With r²SCAN+rVV10, we obtain for K₂GeTe₄ [P2₁/c] a formation energy from the elements of -0.7 eV atom⁻¹.
Calculations on FeIr₈ [I4/mmm] with DFT-r2SCAN yield an incompressibility of 343 GPa.
Calculations on Ruddlesden-Popper Sr₂FeO₄ with DFT-r2SCAN (remark: the magnetic order is undecided) yield a magnetic moment of 0.5 μ_B/atom.
With DFT-r2SCAN, we obtain for MnCuAl₂ [P4/mmm] an rms Fermi velocity of 6.01 10⁵ m/s, an a-axis plasma frequency of 4.71 eV, an intraband plasma frequency for b-axis polarisation of 4.71 eV and a c-axis plasma frequency of 4.46 eV.
With HSEsol, we obtain for Sr₈Ca₁₅TiSb₁₆ [Cm] a formation energy from the elements of -1.1 eV atom⁻¹.
With DFT-r2SCAN, we obtain for a TaCo₂B₂(103) slab [I4/mmm] (slab: large) an E_ads(O) from r2SCAN of -1.86 eV.
Calculations on Sr₄Ga₆O₁₃ [Iba2] with DFT-HSE06 yield a magnetic moment of 0.0 μ_B/atom.
With HSE06+D3, we obtain for PbFCl-type BiOBr an average volume per atom of 20 Å3/atom. In experiments on BiOBr (P4/nmm), the volume is 20.64 Å³/atom (diffraction).
Calculations on neutral Va_Se in CsYCdSe₃ [Cmcm] (Se-rich limit) with r²SCAN+rVV10 yield a formation enthalpy of 2.8 eV.
With DFT-r2SCAN, we obtain for La2CuO4 [Cmce] a formation energy from the elements of -2.9 eV atom⁻¹.
With an optimally tuned hybrid (PBE-based, with a spin-orbit correction), we obtain for Ag₃TaTe₄ [P4̄3m] a theoretical E_g,dir − E_g,fund (OT hybrid functional) of 0.49 eV.
With HSE06+D3, we obtain for Sb₄As₂Se₃ [P3̄m1] a magnetic moment of 0.0 μ_B/atom.
Calculations on Cu₂CdSnTe₃Se [Cm] with r²SCAN+rVV10 yield a magnetic moment of 0.0 μ_B/atom.
Calculations on a LiHgAsO₄(201) slab [Pnma] with DFT-r2SCAN yield a surface energy γ of 0.4 J/m2.
With r²SCANh, we obtain for SrSc₂O₄ [Cmcm] a formation energy from the elements of -3.6 eV atom⁻¹.
With RPA, on RPBE's structures, we obtain for a Cr₃Ni(001) slab [Cmmm] an E_ads^RPA(CO) of -1.42 eV.
Calculations on NiO(OH) [Cm] with r²SCAN+U+rVV10 yield a formation energy from the elements of -1.0 eV atom⁻¹. As measured, NiO(OH) (phase not stated) has a formation enthalpy of -391.2 kJ/mol (298 K).
With the study of adsorption in BEEF-vdW (on RPBE's structures), we obtain for the (100) surface of Fe3Co4Ga [P4/mmm] (slab: large) a BEEF-vdW ensemble spread in ΔE_ads(H₂O) of 0.17 eV, a BEEF-vdW ensemble spread in ΔE_ads(NH₃) of 0.18 eV and a BEEF-vdW error estimate for the adsorption energy of H₂O relative to that of NH₃ of 0.03 eV.
With DFT-r2SCAN, we obtain for Mn₅In₂Si [I4/mmm] (remark: the magnetic order is undecided) a magnetic moment of 0.4 μ_B/atom.
With DFT-r2SCAN, we obtain for an Y₃Zn₄Si₄(121) slab [Immm] a surface energy γ of 0.9 J/m2.
Calculations on HfZr15O32 [P1] with DFT-r2SCAN yield a shear modulus G of 92 GPa and a Young modulus of 238 GPa.
With HSE06 with spin-orbit coupling, we obtain for In2TeSe4 [I4/m] a theoretical band gap of 2.0 eV.
With DFT-r2SCAN, we obtain for a HfNbN₃(100) slab [Pnma] a surface energy γ of 1.2 J/m2.
With DFT-HSE06, we obtain for CaSn(BO₃)₂ [R3̄] a theoretical smallest valence-to-conduction band separation at the same k-point of 6.24 eV.